Calculated properties

With RPBE, we obtain for RhCoAl2 [P4/mmm] (-0.75% uniaxial strain along [100]) a density of states within about 0.2 eV of the Fermi level of 0.391 states/eV per atom, a mean Fermi velocity of 3.624 10⁵ m/s, an energy relative to the unstrained cell of 0.713 meV/atom and a uniaxial stress, positive in tension of -2.089 GPa. Calculations on ordered InP0.25As0.75 [Cmm2, no. 35] (+3.6% biaxial strain in the (100) plane) with PET-OMAD-S+D3(BJ) (machine-learned potential) (remark: without LO-TO splitting) yield a highest zone-center phonon frequency of 297 cm⁻¹. With DFT (PBE), we obtain for Bi2TiWO8 [C2] a calculated smallest direct gap of 2.194 eV. With PBEsol+U, we obtain for ordered Cd0.5Zn0.5S0.25Te0.75 [Cm, no. 8] a calculated smallest direct gap of 0.625 eV. Calculations on SrV4O11 [R-3m, no. 166] with PBE+U yield a largest spin moment on one atom of 0.000 μB. With DFT (PBE), we obtain for zinc-blende AlAs [F-43m] (+0.75% biaxial strain in the (001) plane) a static dielectric constant of 11.7. As measured, unstrained AlAs (F-43m) has a static permittivity of 10.6. Calculations on tetragonal SnO (+2.4% biaxial strain in the (001) plane, other dimensions held) with r²SCAN+D3(BJ) yield a mean distance to the nearest neighbour of 2.246 Å, a shortest distance from Sn to its first shell of neighbours of 2.246 Å and a longest distance from Sn to its first shell of neighbours of 2.246 Å. Calculations on ordered In0.5Ga0.5Sb [P3m1, no. 156] (-2% biaxial strain in the (0001) plane) with WC yield a lowest optical phonon at the zone centre (negative if imaginary) of 28.38 cm⁻¹. With HSE06@PBE, we obtain for ferroelectric LiNbO3 [R3c] a calculated band gap of 5.46 eV. Experimentally, it has an optical gap of 3.72 eV (single crystal, nominally pure, congruent composition (Li-deficient), optical transmission edge). Calculations on SiC [R-3m, no. 166] with DFT-LDA yield a volume of 10.8 Å³ per atom. Experiment gives SiC (R3m) a volume of 10.35 Å³/atom (diffraction). With DFT (r2SCAN), we obtain for Zr4Co7Ge6 [Im-3m] (-0.5% uniaxial strain along [001]) a density of states within about 0.4 eV of the Fermi level of 0.435 states/eV per atom, an energy relative to the unstrained cell of 0.258 meV/atom and a uniaxial stress, positive in tension of -1.224 GPa. Calculations on Ge2Sc2Te5 [P-3m1, no. 164] with DFT-LDA yield a hole mass (harmonic mean over directions) of 0.778 m_e, a shear modulus (Hill average) of 24.97 GPa, a Young's modulus (Hill average) of 62.17 GPa, an elastic constant C11 of 88.90 GPa and an elastic constant C12 of 22.10 GPa. Calculations on TaNbVN3 [P3m1, no. 156] with PET-OMat-S (machine-learned potential) yield a lowest optical phonon at the zone centre (negative if imaginary) of 140.9 cm⁻¹. Calculations on ordered Ge2.5Si0.5N4 [F-43m, no. 216] (-3% biaxial strain in the (001) plane) with PET-OMat-S (machine-learned potential) yield a volume of 9.6 Å³ per atom. Calculations on Si5CGe4 [R3m] (+3% biaxial strain in the (0001) plane) with DFT (PBEsol) yield a lattice constant a of 3.878 Å, a lattice constant c of 45.86 Å, a density of 3.695 g/cm³, a mean distance to the nearest neighbour of 2.277 Å, a shortest distance from Ge to its first shell of neighbours of 2.381 Å and a longest distance from Ge to its first shell of neighbours of 2.397 Å. Calculations on TlGaPAs [R3m, no. 160] with PET-OMAD-S (machine-learned potential) yield an elastic constant C44 of 25.07 GPa. Calculations on high quartz (SiO2) (+1.5% uniaxial strain along [1-100], other dimensions held) with PET-OMAD-S (machine-learned potential) yield an energy relative to the unstrained cell of 1.856 meV/atom and a uniaxial stress, positive in tension of 2.855 GPa. With DFT (r2SCAN), we obtain for C15 CaNi2 [Fd-3m, no. 227] a density of states within about 0.2 eV of the Fermi level of 0.880 states/eV per atom. Calculations on Ti2IrPdSi4 [Pm, no. 6] (-3% biaxial strain in the (001) plane) with DFT (r2SCAN) yield a lattice constant a of 4.632 Å, a lattice constant b of 3.780 Å, a lattice constant c of 6.689 Å, a density of 7.301 g/cm³, a mean distance to the nearest neighbour of 2.431 Å and a shortest distance from Si to its first shell of neighbours of 2.365 Å. Calculations on TiNbRu2 [Fm-3m] with DFT (PBEsol) yield a volume of 14.8 Å³ per atom. With DFT (PBEsol), we obtain for sinoite (Si2N2O) (-3.6% biaxial strain in the (010) plane, other dimensions held) (remark: without LO-TO splitting) a highest zone-center phonon frequency of 1089 cm⁻¹. With MACE-MPA-0 (machine-learned potential), we obtain for K2PbO3 [Cmcm, no. 63] a volume of 19.7 Å³ per atom. As measured, K2PbO3 (P63/mcm) has a volume of 15.87 Å³/atom (diffraction). Calculations on ZrTi3O8 [P2/m] (-3% biaxial strain in the (100) plane) with DFT (PBEsol) yield a calculated smallest direct gap of 2.167 eV. With DFT (PBE), we obtain for Ge2N2O [Cmc2_1, no. 36] (-1% biaxial strain in the (010) plane) a longest distance from O to its first shell of neighbours of 1.790 Å and a strain normal to the (010) plane of 0.386 %.